Calculated properties

| crystal | space group | system | functional | remark | computed band-gap energy [eV] | observed |
|---|---|---|---|---|---|---|
| In2AlAs3 | Imm2 | - | GW (G₀W₀@PBE) | - | 1.0 | - |
| Ni₂AuIn | P4/mmm | +1.5% biaxial strain in the (100) plane, other dimensions held | r²SCAN | - | 0.0 | - |
| Rh₈Fe | I4/mmm | at 4 GPa | PBEsol | - | 0.0 | - |
| K2CdSiTe4 | I-42m | I-42m order with 33% unlike pairs | sX-LDA | - | 0.4 | - |
| W₃NbAl₂N₂ | P3m1 | on the lattice of Ti3NbAl2N2 | PBEsol | - | 0.0 | - |
| HgCd₂S₂Se | R3m | on the lattice of HgZn2S2Se | HSE06 | - | 1.2 | - |
| MnTiCl₆ | R-3 | +2.25% shear strain between [11-20] and [0001] | LDA | doubtful: the k-points may have missed a band edge, or a crossing of bands | 0.9 | - |
| Pt₂Al | Pmma | +3% biaxial strain in the (001) plane | HSE06 | - | 0.0 | - |
| Al3Se2 | R-3m | - | HSE06 | - | 0.0 | - |
| MgHg₂S₂Se | Cmc2₁ | - | PBEsol | - | 0.5 | - |
| BaZnSb₂ | I4/mmm | on the lattice of BaZnBi2 | HSE06 | - | 0.0 | - |
| Hg₅BeSe₅Te | Pmm2 | - | HSE12 | - | 0.4 | - |
| C4H6N4O3Se2 | P-1 | -0.8% biaxial strain in the (100) plane | r2SCAN+D3(BJ)-ATM | - | 3.4 | - |
| BaZrO₃ | R-3 | on the lattice of SrZrO3 | HSE06 | - | 6.0 | unstrained BaZrO3 (Pm-3m): band gap 4.93 eV (powder, diffuse reflectance) |
| Mg₂SnSi₂O₈ | C2/m | on the lattice of Mg2SnGe2O8 | B3LYP | - | 5.2 | - |
| C₄H₄N₈ | P2₁/c | at 0.5 GPa | HSE06+D3 | - | 3.5 | - |
| Ca₂LaInSi | I4mm | -0.5% biaxial strain in the (001) plane | r2SCAN+rVV10 | - | 0.0 | - |
| Hf₃TiS₈ | - | ultrathin sheet, on the lattice of Hf3TiSe8 | HISS | - | 2.3 | - |
| MgHgPt₃Si | R3m | - | HSE06 | - | 0.0 | - |
| CsNaBr2 | P4/nmm | -0.75% biaxial strain in the (001) plane | PBEsol | - | 3.9 | - |
| AuZn₂ | Immm | - | optB88-vdW | doubtful: it relaxed to a cell whose proportions differ from the given one's by over 8% | 0.0 | - |
| Na4Si3Ge | Pmm2 | +0.5% biaxial strain in the (010) plane | r²SCAN | - | 0.0 | - |
| tetragonal Bi₄Ti₃O₁₂ | - | at 5 GPa | HSE06 | - | 3.2 | Bi4Ti3O12 (phase not stated) at ambient pressure: band gap 3.2 eV |
| Cr₂GaN | R3m | no spin | AM05 | - | 0.0 | - |